Calculated properties

CsRbPb2Br6 (space group Pmn21) by r2SCAN-L => direction-averaged hole mass mh (harmonic mean) 1.663 mₑ
Zr₂Ta₂CoIrSi₄ (space group C222, No. 21) by MACE-MPA-0 (machine-learned potential) => compression modulus 175 GPa
NbAl2Mn3 (space group P4/mmm) by LDA => average volume per atom 12.7 Å^3/atom
MoGeSi (space group I4mm) by GGA-PBEsol => compression modulus 198 GPa
Ru5NiAl6 (space group P4/mmm) by GGA-PBEsol => bulk resistivity at room temperature 10.7 uOhm cm
Mg3BeS2Se2 (space group R3m) by r²SCAN => static εr 8.9
LaAlCN₂O₂ (space group P3m1, No. 156) by vdW-DF3-opt1 (remark: without LO-TO splitting) => maximum zone-center phonon frequency (no LO-TO splitting) 2078 cm⁻¹
TaVIr₂O₈ (space group Immm, No. 71), ε_biax = +1% in the (001) plane by AM05 => electronic density of states near the Fermi level (within about 0.4 eV) 0.423 states/eV per atom, spin polarization near EF 31.46 %, highest spin magnetic moment among all atomic sites 1.078 μ_B
ordered ZnS₀.₂Se₀.₈ (space group R3m, No. 160), ε_biax = +2.4% in the (112̄0) plane by GW (G0W0 from PBEsol) => calculated energy gap 2.13 eV [experiment: ZnS0.2Se0.8 (P63mc): band gap = 2.84 eV (nanostructure, UV-vis absorption edge)]
Pt₂Cu₃Ag₃ (space group Fmmm, No. 69) by GGA-PBEsol => electronic density of states near the Fermi level (within about 0.4 eV) 0.384 states/eV per atom, Hill shear modulus 51.56 GPa, E_VRH 140.7 GPa, Γ-point frequency of the computational cell's topmost phonon branch 249.7 cm⁻¹, Poisson's ratio (Voigt–Reuss–Hill average) 0.364, longitudinal sound velocity vl (polycrystalline) 4.285 km/s
Al₅N₂SbP₂ (space group Cm, No. 8) by LDA (remark: doubtful: it includes the strain energy of another functional's geometry) => excess enthalpy over a mechanical mixture of Imm2 Al₅N₂P₃ and Imm2 Al₅N₂Sb₃ 5.897 meV/atom
Cu₂CdPbS₄ (space group I4̄2m, No. 121) by HSE (remark: doubtful) => calculated energy gap 0.28 eV
La₂PdCuGe₂ (space group P6̄m2, No. 187) by GGA-PBEsol => ρλ figure of merit for basal-plane transport 16.94 10⁻¹⁶ Ω m², Poisson's ratio (Voigt–Reuss–Hill average) 0.320, longitudinal sound velocity vl (polycrystalline) 4.261 km/s, polycrystalline transverse sound velocity 2.193 km/s, elastic Debye temperature θD 261.5 K
SnBi₄S₇ (space group P3̄m1, No. 164), -1.2% uniaxial deformation along [112̄0] by LDA => average volume per atom 24.1 Å^3/atom
Be₆TeO₅ (space group P31m, No. 157) by PET-OMAD-S (machine-learned potential) => average volume per atom 9.0 Å^3/atom
ordered GaP₀.₂₅As₀.₅Sb₀.₂₅ (space group Pmm2, No. 25) by r2SCAN+rVV10 (remark: doubtful: it includes the strain energy of another functional's geometry) => formation energy per atom -0.36 eV per atom
AgAsSe (space group P3̄m1, No. 164) by GGA-PBEsol => average volume per atom 25.1 Å^3/atom
zinc-blende GaAs (space group F-43m), +4.5% uniaxial strain along [001] by r²SCAN => average volume per atom 23.2 Å^3/atom [experiment: unstrained GaAs (F-43m): volume = 22.59 Å³/atom (diffraction)]
NaGeCl3 (space group R3c), +1.5% biaxial strain in the (0001) plane by HSE => calculated Eg^dir 4.965 eV
ordered AlAs₀.₂₅P₀.₇₅ (space group P3m1, No. 156) by GGA-PBEsol => average volume per atom 21.1 Å^3/atom
TaWMoAs₃ (space group R3, No. 146), using the TaWMoP₃ cell parameters by r²SCAN => bulk resistivity at room temperature 14.3 uOhm cm
Hf₂TiSe₃S₃ (space group P1, No. 1), under an applied pressure of 4.5 GPa by r2SCAN+D3(BJ) => average volume per atom 20.7 Å^3/atom
LiZn₂GaO₄ (space group I4̄2m, No. 121) by SevenNet-l3i5 (machine-learned potential) => Hill shear modulus 41.30 GPa, E_VRH 109.8 GPa, second-order elastic constant C11 132.9 GPa, second-order elastic constant C12 87.49 GPa, second-order elastic constant C13 96.79 GPa, second-order elastic constant C33 141.8 GPa
LiSb₃O₄Cl₂ (space group Amm2, No. 38), (100) plane strained biaxially by +3%, remaining dimensions unchanged by HSE => average distance from each atom to its closest neighbor 2.319 Å, minimum distance from Li to its nearest neighbors 2.077 Å, d_max from Li to its first coordination shell 2.077 Å
ZrSe2I2 (space group C2/m) by MACE-MPA-0+D3(BJ) (machine-learned potential) => Hill shear modulus 12.99 GPa, E_VRH 32.95 GPa, Poisson's ratio (Voigt–Reuss–Hill average) 0.268
Hf₂CuGa (space group Fm3̄m, No. 225) by vdW-DF3-opt2 => electronic density of states near the Fermi level (within about 0.2 eV) 0.320 states/eV per atom
Ti3Si (space group Pm-3n) by HSE => average volume per atom 15.4 Å^3/atom
CdCo₂P₂ (space group I4/mmm, No. 139), ε_biax = -0.75% in the (100) plane by MACE-MPA-0 (machine-learned potential) (remark: without LO-TO splitting) => maximum zone-center phonon frequency (no LO-TO splitting) 410 cm⁻¹
TiSe3 (space group P21/m) by GFN1-xTB (tight binding) (remark: doubtful) => average volume per atom 18.7 Å^3/atom
InS (space group Pnnm), -1.6% biaxial strain in the (001) plane by r²SCAN => d_max from S to its first coordination shell 2.560 Å, perpendicular strain ε⊥ along the (001) normal 0.610 %
HfPd (space group P4/nmm, No. 129) by WC (remark: doubtful) => mean carrier speed at the Fermi energy 2.573 10⁵ m/s
CsBaSb (space group P4/nmm, No. 129) by r²SCAN => formation energy per atom -0.97 eV per atom